Simulation summary

DFT-PBE gives rocksalt yttrium monosulfide in Fm-3m (+1.6% (001) biaxial strain) a density of states within about 0.2 eV of the Fermi energy of 0.472 states/eV per atom, a ⟨vF⟩ of 8.386 10⁵ m/s, a ħω_p (directional average) of 6.557 eV, an intraband plasma energy for polarisation parallel to the basal plane of 6.498 eV, a c-axis Drude plasma frequency of 6.673 eV and a directionally averaged resistivity–mean free path product of 10.42 10⁻¹⁶ Ω m².
PBE+D3 gives Al4PAs3 in R3m a theoretical VBM–CBM gap of 1.49 eV.
DFT-PBE predicts that cubic zinc sulfide (+2% (001) biaxial strain) has a theoretical VBM–CBM gap of 1.85 eV. Experimentally, unstrained ZnS (sphalerite, F-43m) has a band gap of 3.54 eV (298 K).
DFT-PBEsol predicts that hcp magnesium in P63/mmc has a single-crystal elastic constant C33 of 69.50 GPa, a single-crystal elastic constant C44 of 18.72 GPa, a Hill-averaged Poisson ratio of 0.274, a polycrystalline longitudinal sound velocity of 6.019 km s⁻¹, a polycrystalline transverse sound velocity of 3.357 km s⁻¹ and a θD from elastic constants of 394.3 K. Experimentally, Mg (P63/mmc) has a C33 of 61.7 GPa (single crystal, 298 K, adiabatic, ultrasonic pulse), a C44 of 16.8 GPa (hexagonal, single crystal), a Poisson's ratio of 0.281 (polycrystal, 298 K, as-extruded, textured, shear polarised along transverse direction, ultrasonic pulse), a longitudinal speed of sound of 5770 m/s (mean value), a transverse speed of sound of 3163 m/s (293 K) and a Debye temperature of 330 K (average value).
GFN1-xTB (tight binding) predicts that B1 lead selenide (+1.2% uniaxial strain parallel to [001]) has an E(ε) − E(0) of 3.232 meV atom⁻¹ and an axial stress under uniaxial loading (tensile positive) of 3.240 GPa.
GLLB-SC gives ilmenite-type MgGeO3 in R-3 (at 8 GPa) a theoretical VBM–CBM gap of 7.16 eV. When MgGeO3 (Pbca) at ambient pressure is measured, the optical gap is 5.68 eV (polycrystal, 295 K, diffuse reflectance).
PBE+D4 predicts that zincblende cadmium sulfide (+3.6% uniaxial strain parallel to [111]) has an E(ε) − E(0) of 6.646 meV atom⁻¹ and an axial stress under uniaxial loading (tensile positive) of 2.422 GPa.
DFT-PBEsol predicts that PbF2 in Fm-3m has a theoretical direct band gap of 4.454 eV. When it is measured, the band gap is 5.0 eV (cubic).
DFT-PBEsol predicts that KYS2 in R-3m (+0.75% (0001) biaxial strain) has a bulk elastic modulus of 45 GPa.
SCAN predicts that rocksalt barium selenide in Fm-3m (+1% (001) biaxial strain) has a theoretical VBM–CBM gap of 2.31 eV. In the lab, unstrained BaSe (NaCl structure, Fm-3m) shows a band gap of 3.42 eV (2 K, indirect, X-Gamma).
DFT-PBEsol gives antiperovskite Sc3AlC in Pm-3m a density of states within about 0.2 eV of the Fermi energy of 0.234 states/eV per atom, a VRH shear modulus G of 87.76 GPa, a VRH Young's modulus of 206.5 GPa, a single-crystal elastic constant C11 of 234.2 GPa, a single-crystal elastic constant C12 of 42.47 GPa and a single-crystal elastic constant C44 of 82.73 GPa.
MACE-MPA-0 (machine-learned potential) gives AlSb (aluminum antimonide) in F-43m (+3% [110] uniaxial strain, lateral dimensions fixed) an E(ε) − E(0) of 7.245 meV atom⁻¹ and an axial stress under uniaxial loading (tensile positive) of 2.503 GPa.
DFT-PBEsol predicts that cooperite (platinum(II) sulfide) (at 2.5 GPa) has a bulk elastic modulus of 162 GPa.
PW91 gives T2-MgAl2C2 an average electron effective mass of 0.36 m₀.
revPBE predicts that Ni2Si in I4/mmm (on the lattice of Pt2Si) has a theoretical VBM–CBM gap of 0.00 eV. In experiments on unstrained Ni2Si (Pnma), the band gap is 0 eV (metallic, no gap).
DFT (r2SCAN) gives Hf3ZrC4 in Pm-3m (remark: doubtful: it includes the strain energy of another functional's geometry) a formation energy of -1.11 eV per atom.
DFT (LDA) predicts that TiMoSiC in P63mc (at the lattice parameters of TiMoAlC) has a density of states within about 0.2 eV of the Fermi energy of 0.571 states/eV per atom.
DFT (r2SCAN) predicts that NiAs-type nickel(II) sulfide has a phonon-limited basal-plane resistivity at room temperature of 54.74 μΩ-cm, a 300 K lattice-scattering resistivity along c of 28.87 μΩ-cm, an electron-phonon coupling strength λ of 0.690 and an electron mean free path at room temperature of 3.164 nm.
DFT-PBE gives Ti3InN4 in Pm-3m a density of states within about 0.4 eV of the Fermi energy of 0.456 states/eV per atom.
DFT-PBEsol gives Li2IrGa in F-43m a mean atomic volume of 13.0 Å^3/atom. Experiment gives Li2IrGa (Fm-3m) a volume of 13.77 Å³/atom (diffraction).
DFT-PBEsol gives cubic boron arsenide a VRH shear modulus G of 128.1 GPa, a VRH Young's modulus of 294.9 GPa, a single-crystal elastic constant C11 of 277.1 GPa, a single-crystal elastic constant C12 of 72.85 GPa and a single-crystal elastic constant C44 of 148.9 GPa. When BAs (F-43m) is measured, the shear modulus is 128 GPa (zincblende, single crystal, averaged), the Young's modulus is 388 GPa (cubic, single crystal), the C11 is 285 GPa (cubic, single crystal, 298 K), the C12 is 76 GPa (single crystal, 295 K, picosecond interferometry) and the C44 is 149 GPa (zinc blende, single crystal, 300 K, picosecond ultrasonics with literature bulk modulus).
PBEsol+D3 gives rocksalt indium monoselenide a mean atomic volume of 23.9 Å^3/atom.
MS2 predicts that 3C-silicon carbide has a reciprocal of the direction-averaged inverse hole effective mass of 0.500 m₀. In the lab, it shows a hole mass of 0.45 m_e (3C).
DFT (LDA) predicts that TiCl2 (titanium dichloride) in Fm-3m has a magnetic moment per atom of 0.67 Bohr magnetons per atom.